Calculations on α-tin(II) sulfide (+0.5% axial strain in the [001] direction) with rev-vdW-DF2 yield a volume of 24.7 Å³ per atom. Measurements on unstrained SnS (Pnma) find a volume of 24.31 Å³/atom (diffraction).

With PET-OMat-S (machine-learned potential), we obtain for orthorhombic Ni7Pt2Fe2Mn (No. 47) an energy of formation of -0.16 eV per atom.

Calculations on trigonal Ge2Sn9C (No. 156) with PET-MAD-S 1.6 (machine-learned potential) (remark: without LO-TO splitting) yield a top optical phonon of 549 cm⁻¹.

Calculations on a sheet of MgSnO2 with HSE06@PBE yield a calculated smallest direct gap of 3.285 eV.

With MACE-MPA-0 (machine-learned potential), we obtain for In4B2NSb5 (P3m1) (remark: without LO-TO splitting) a top optical phonon of 659 cm⁻¹.

With PET-OMat-S+D3(BJ) (machine-learned potential), we obtain for Sr3SSe2 (P-6m2) a bulk modulus of 45 GPa.

With r2SCAN, we obtain for Mg3ZnO4 (Pm-3m) (at 20 GPa) a static permittivity of 9.2.

With r2SCAN, we obtain for rhombohedral MoLi6O6 (No. 148) a calculated band gap of 2.94 eV.

Calculations on hexagonal AlAg (No. 187) ((0001) in-plane biaxial strain of +2.4%) with PET-MAD-S 1.6 (machine-learned potential) yield a lowest optical phonon at the zone centre (negative if imaginary) of 128.1 cm⁻¹.

Calculations on monoclinic HfSc2SiO7 (No. 8) with PBEsol yield an energy of formation of -3.38 eV per atom.

Calculations on tetragonal YOCl (P4/nmm) (+3% biaxial strain in the (110) plane) with PBE yield a static permittivity of 28.8.

Calculations on orthorhombic Hf2PbSnO6 (No. 38) with LDA yield a hole mass (harmonic mean over directions) of 0.541 m_e.

With PBEsol, we obtain for orthorhombic ordered AlP0.75As0.25 (No. 38) (ε = +2.4% along [010], all other strain components zero) (remark: doubtful) a mean electron mass of 0.30 electron masses.

Calculations on L21 ZnNi2Ge (at 3 GPa) with PET-OMat-S (machine-learned potential) (remark: without LO-TO splitting) yield a top optical phonon of 218 cm⁻¹.

Calculations on TiSnS4 (P-3m1) (+1.6% biaxial strain in the (0001) plane) with SevenNet-0+D3(BJ) (machine-learned potential) yield an energy relative to the unstrained cell of 4.778 meV/atom and a mean in-plane stress, positive in tension of 2.302 GPa.

With SevenNet-l3i5 (machine-learned potential), we obtain for hexagonal WHfN2 (No. 187) ((10-10) in-plane biaxial strain of -1%) an energy relative to the unstrained cell of 3.097 meV/atom and a mean in-plane stress, positive in tension of -4.278 GPa.